DFT results

At the r2SCAN+U level, BiVO3F [P2_1/c] shows a cell volume per atom of 13.8 Å3/atom. At the r2SCAN level, Ag4ZnGa2 [Immm] shows a cell volume per atom of 16.9 Å3/atom. According to r2SCAN, VCrGaC [P-6m2] has a cell volume per atom of 11.6 Å3/atom. According to r2SCAN, Fe3Pt [Cmcm] has a cell volume per atom of 13.0 Å3/atom. Experimentally, Fe3Pt (Pm-3m) has a volume of 14.49 Å³/atom (diffraction). According to r2SCAN, SrLaMg4Pt2 [Amm2] has a cell volume per atom of 24.0 Å3/atom. At the r2SCAN+rVV10 level, Cs2TlGeCl5 [Cmc2_1] shows a cell volume per atom of 32.6 Å3/atom. At the r2SCAN level, Sc2Ni15Ir2 [R-3m] shows a cell volume per atom of 12.2 Å3/atom. According to r2SCAN, Mg4PdPtSi2 [P-6m2] has a cell volume per atom of 17.0 Å3/atom. At the r2SCAN+U level, Sr2YMn3O8 [P4/mmm] shows a cell volume per atom of 12.2 Å3/atom. At the r2SCAN+U+rVV10 level, K2Mn2Br7 [P-1] shows a cell volume per atom of 32.6 Å3/atom. According to r2SCAN, SrPd4SnP2 [P4/mmm] has a cell volume per atom of 18.3 Å3/atom. At the r2SCAN+rVV10 level, Tl2CdNpCl8 [P2/m] shows a cell volume per atom of 30.9 Å3/atom. According to r2SCAN+U+rVV10, CoC2O4·2H2O [C2/c] has a cell volume per atom of 8.9 Å3/atom. In the lab, it shows a volume of 9.56 Å³/atom (298 K, diffraction). According to r2SCAN, MnSc3N4 [Cmmm] has a cell volume per atom of 10.9 Å3/atom. According to r2SCAN, Mg8Pt2Zn [Immm] has a cell volume per atom of 18.6 Å3/atom. At the r2SCAN level, Ni8Pd [I4/mmm] shows a cell volume per atom of 11.1 Å3/atom. According to r2SCAN, Y4Ir2Zn [R-3m] has a cell volume per atom of 23.0 Å3/atom. At the r2SCAN level, SrCa2SbO6 [P1] shows a cell volume per atom of 14.7 Å3/atom. According to r2SCAN, LaPdF7 [P21/c] has a cell volume per atom of 15.5 Å3/atom. At the r2SCAN+rVV10 level, Ba2HoPaSb4 [P2/m] shows a cell volume per atom of 35.4 Å3/atom. According to r2SCAN, AgZr3S6 [R-3] has a cell volume per atom of 22.3 Å3/atom. According to r2SCAN, SrPt2InSn [P2_1/m] has a cell volume per atom of 23.4 Å3/atom. At the r2SCAN+rVV10 level, C18H26CuN4O8S2 [P-1] shows a cell volume per atom of 8.9 Å3/atom. At the r2SCAN level, Ca8Pt2Au3 [Cmmm] shows a cell volume per atom of 27.2 Å3/atom.